First-principles data

Compound; Space group; Case; Theory; Remark; Theoretical energy gap [eV]; measured
BiSc₂LiO₆; #146; -; PBEsol; -; 2.18; -
ZnPdLa; #62; ε_[001] = +1%, uniaxial; r2SCAN; -; 0.00; -
SOI₂; #11; -; LDA; -; 1.02; -
GaInCd₂Ag₂; #6; (001) biaxial strain, ε = +1.2%; HSE06; doubtful: it relaxed to a cell whose proportions differ from the given one's by over 8%; 0.00; -
B₃Al₅As₃Bi₅; #160; lattice fixed to that of B₃Al₅As₃Sb₅; HSE06; -; 0.00; -
orthorhombic beryllium silicon nitride; #33; +1.5% biaxial strain parallel to (001), zero out-of-plane strain; HSEsol; -; 6.41; -
NbPbCaNaO₆; #216; -; HSE06; -; 3.66; -
Ag₃RbF₆; #65; -; PBEsol; -; 0.00; -
GaTlSSe; #186; -; BEEF-vdW; -; 0.18; -
CdPb₃S₄; #215; -; LDA (VWN); -; 0.44; -
C₄H₉NO₂Se; #2; -; rVV10; doubtful: the cell isn't fully relaxed; 3.56; -
C₄H₈N₂O₂Se; #2; -; r2SCAN+D3(BJ)-ATM; -; 2.60; -
Ni₂MoW₅; #115; -; HSEsol; -; 0.00; -
Sn₂Hg₂SeTe₃; #12; lattice fixed to that of Pb₂Sn₂SeTe₃; HSE06; -; 0.00; -
Zn₄Hg₃CdS₈; #156; -; SOGGA; -; 0.32; -
orthorhombic iron disilicide; -; under 6 GPa pressure; r2SCAN; -; 1.03; FeSi2 (beta (orthorhombic), Cmce) at ambient pressure: band gap = 0.81 eV (single crystal, 70 K, optical transmission)
Zn₂Cd₃Te₅; #119; -; HSE06; -; 1.81; Zn0.40Cd0.60Te (alloy, F-43m): band gap = 1.84 eV (film, 4.5 K, exciton photoluminescence plus binding energy)
C₃S₈; #2; -; HSE06+D3; -; 2.52; -
scotlandite (lead sulfite); -; -; LDA; -; 3.36; -
TiMgCl₆; #147; -; LDA; -; 1.90; -
Ge₂SnSiO₈; #47; -; HSE06; -; 3.56; -
87R-silicon carbide; -; ε_[11̄00] = -1.5%, uniaxial; PBEsol; -; 1.67; unstrained SiC (P63mc): band gap = 3.33 eV (optical)
Co₂RhSc₃; #139; under 1.5 GPa pressure; BEEF-vdW; -; 0.00; -
barium metaniobate (BaNb₂O₆); #51; (010) biaxial strain, ε = -1.6%; HSE06; -; 3.28; unstrained BaNb2O6 (C2221): band gap = 3.84 eV (powder, diffuse reflectance)
Zr5Co; Cmmm; -; r2SCAN; -; 0.00; -
AlGa₇Se₅S₃; #156; under 3 GPa pressure; DD-r2SCANH; -; 1.92; -
GaBa₂O₃Br; #129; -; HSE06; -; 3.25; -
BiCd₃Cl₃; #6; -; optB88-vdW; doubtful: the cells may differ in a second way, such as a distortion that only some of them made, so their differences needn't come from the stated change; 0.47; -
PdPtSi2; P4mm; -1% uniaxial strain along [100]; HSE06; -; 0.00; -
sodium lanthanum titanate (NaLaTi₂O₆); #123; ε_[110] = +1.6%, uniaxial; PBEsol; -; 1.92; -
CeCoGeH; P4/nmm; -; r2SCAN; -; 0.00; -
SnS2; R-3m; at 4 GPa; RS-DDH; doubtful: the k-mesh, or the interpolation on it, may be too coarse; 2.07; SnS2 (phase not stated) at ambient pressure: band gap = 2.18 eV (bulk)